| Formula | Space group | System | Functional | Remark | Volume [Å³/atom] | lab value |
|---|---|---|---|---|---|---|
| ordered Ge$_{0.5}$SiSn$_{0.5}$C | P3m1, trigonal | +3.6% (0001) biaxial strain | PET-MAD-S 1.6 (machine-learned potential) | - | 16.3 | - |
| ordered Hf$_{0.5}$Ti$_{0.5}$S$_{2}$ | I-4m2, tetragonal | +1% (100) biaxial strain | GGA-PBE | - | 22.6 | - |
| L12 LaPd$_{3}$ | - | -3% (001) biaxial strain | GGA-PBEsol | - | 17.3 | unstrained LaPd3 (Pm-3m): volume 18.98 Å³/atom (diffraction) |
| hcp Fe | P6$_{3}$/mmc, hexagonal | - | GGA-PBE | not the ground state; doubtful | 10.2 | Fe (Im-3m): volume 11.73 Å³/atom (diffraction) |
| ordered W$_{0.5}$Mo$_{0.5}$Co$_{3}$ | P-6m2, hexagonal | uniaxially strained by -2% along [11-20] | GGA-PBE | - | 11.4 | - |
| MnFe2Ni9 | Cmmm | - | GGA-PBEsol | - | 10.7 | - |
| Janus SnSSe | P3m1 | - | DFT-LDA | - | 23.1 | - |
| HfZrTi2O8 | I-4m2 | - | SevenNet-0 (machine-learned potential) | - | 12.6 | - |
| cubic PbTiO$_{3}$ | Pm-3m, cubic | initialized in Pm-3m symmetry | GGA-PBE | - | 12.5 | PbTiO3 (P4mm): volume 12.68 Å³/atom (298 K, diffraction) |
| TaW$_{3}$S$_{7}$Se | P3m1, trigonal | - | GFN1-xTB (tight binding) | - | 17.2 | - |
| FeGa$_{3}$ | P4$_{2}$/mnm, tetragonal | -1% (001) biaxial strain | GGA-PBE | - | 16.1 | unstrained FeGa3 (P42/mnm): volume 16.12 Å³/atom (diffraction) |
| PbMgSSe | P4/mmm, tetragonal | - | GGA-PBEsol | - | 23.5 | - |
| AgGaSSe | P3m1, trigonal | - | PBE+D3(BJ)-ATM | - | 23.7 | - |
| anatase TiO$_{2}$ | - | -3% (100) biaxial strain | r²SCAN | - | 11.0 | unstrained TiO2 (I41/amd): volume 11.35 Å³/atom (298 K, diffraction) |
| h-MgO | - | initial structure: wurtzite | DFT-LDA | - | 10.7 | MgO (Fm-3m): volume 9.44 Å³/atom (diffraction) |
| Fe3Zn | Fm-3m | at 5 GPa | SevenNet-0 (machine-learned potential) | - | 11.6 | - |
| wurtzite BN | - | - | revPBE+D3(BJ) | - | 5.8 | BN (F-43m): volume 5.91 Å³/atom (diffraction) |
| Mg2Zn3O5 | Imm2 | - | rigid-ion Morse (force field) | - | 11.8 | - |
| Sc2Mo2MnGe3 | Ibam | - | GGA-PBE | - | 16.2 | - |
| TaNiAgZn | P4mm, tetragonal | at 8 gigapascals | GGA-PBEsol | - | 13.7 | - |
| Ag2ZnSnS4 | Pmn21 | - | r2SCAN+D3(BJ)-ATM | - | 22.7 | - |
| NbWO$_{5}$ | I4mm, tetragonal | - | MACE-MPA-0 (machine-learned potential) | - | 19.2 | - |
| ordered CuS$_{0.875}$Se$_{0.125}$ | P3m1, trigonal | - | SevenNet-l3i5 (machine-learned potential) | - | 17.9 | - |
| PbCl2-type BaI$_{2}$ | - | - | r²SCAN | - | 43.2 | volume 42.18 Å³/atom (diffraction) |
| ordered In$_{0.5}$Ga$_{0.5}$P$_{0.5}$As$_{0.5}$ | P3m1, trigonal | -2.4% (0001) biaxial strain | GGA-PBEsol | - | 23.2 | - |
| TaP | P-6m2, hexagonal | - | r²SCAN | - | 15.8 | - |
| WSTe | R3m | - | PET-OMAD-S+D3(BJ) (machine-learned potential) | - | 19.2 | - |
| ordered In$_{0.5}$Al$_{0.5}$P$_{0.5}$As$_{0.5}$ | Pmm2, orthorhombic | +1.5% (001) biaxial strain | GGA-PBEsol | - | 24.3 | - |
| Cd2PI | P3m1 | -2.4% biaxial strain in the (0001) plane | rev-vdW-DF2 | - | 30.8 | - |
| In2SeS | P2/m | - | MACE-MPA-0+D3(BJ) (machine-learned potential) | - | 24.6 | - |
| Ba$_{2}$SrTi$_{2}$SnO$_{9}$ | Cmmm, orthorhombic | - | MACE-MPA-0 (machine-learned potential) | - | 13.3 | - |
| BaCaTi2O6 | P4/mmm | +1% biaxial strain in the (001) plane | GGA-PBEsol | - | 12.1 | - |